DFT results

## Pb3HfZrTiO9 [Cm]
r2SCAN meta-GGA results
remark: doubtful: it includes the strain energy of another functional's geometry
E_f: -2.7 eV/atom

## CoPtNi [Imm2], (010) surface, 7.3 Å film
DFT (PBE) results
electron work function: 4.9 eV

## Sn(0001) surface [P63/mmc], H-passivated thin film, t = 22.6 Å
r2SCAN meta-GGA results
IP: 4.5 eV

## HfZrN2 [P4/mmm], (110) surface, 9.0 Å film
DFT-LDA results
electron work function: 2.5 eV

## L12 Fe3Ni(111) surface, 4.1 Å thick film
DFT (PBEsol) results
N(E) within ~0.2 eV of E_F: 1.145 states/eV per atom
spin polarisation of the electronic states near the Fermi level: -70.72 %
maximum local spin moment: 2.684 μB

## SnGe2CSi8 [C2]
PET-OMAD-S (machine-learned potential) results
G_VRH: 48.47 GPa
Hill-averaged Young's modulus: 123.3 GPa
maximum zone-centre phonon frequency ω_max of the modelled cell: 598.2 cm⁻¹
ΔH_mix relative to SnGeSi4 (C2221) and GeCSi4 (C2221): 70.09 meV per atom
Poisson's ratio (Hill): 0.272
Vickers hardness H_V from an empirical formula: 7.319 GPa

## ScInGa2O6 [R3]
r2SCAN meta-GGA results
m_e*: 0.31 m_e

## CoSbS(001) surface [P213], 5.8 Å thick film
DFT (PBE) results
remark: doubtful: the gap is so narrow that the bands may be crossed or inverted
calculated band gap: 0.1 eV
experimental value: bulk CoSbS (Pbca): band gap = 0.69 eV (polycrystal, Arrhenius slope of the intrinsic resistivity above 700 K)

## Cs2FI [P4/mbm]
DFT (PBEsol) results
a: 8.704 Å
lattice constant c: 4.141 Å
density: 4.358 g cm⁻³
mean nearest-neighbour distance: 3.101 Å
I–neighbour distance averaged over the 14 closest atoms: 4.051 Å

## In3P2As(100) surface [Imm2], 8.3 Å thick film
DFT-LDA results
IP: 5.3 eV

## IrNiCuAl3(110) surface [P4mm], 4.2 Å thick film
DFT (PBE) results
surface energy σ: 1.5 J/m^2

## CoNiCu [P3m1]
DFT (PBEsol) results
E_f: 0.1 eV/atom

## zinc-blende BP(110) surface, 16.1 Å thick film
rSCAN results
remark: doubtful: it includes the strain energy of another functional's geometry
surface energy σ: 2.1 J/m^2

## Li4Rh2HgSi [R3m], In_{Si}, site fraction 1/4
DFT (PBEsol) results
remark: doubtful: it includes the strain energy of another functional's geometry
substitution energy: 0.8 eV

## Ga4Sb3P [P-43m]
DFT (PBEsol) results
polycrystalline longitudinal elastic wave velocity v_l: 4.396 km s⁻¹
v_t (polycrystal): 2.529 km s⁻¹
Debye temperature Θ_D from the average sound velocity: 281.4 K

## ZrO2, (001) surface slab, approximately 14 Å thick
DFT-LDA results
electron affinity χ: 3.3 eV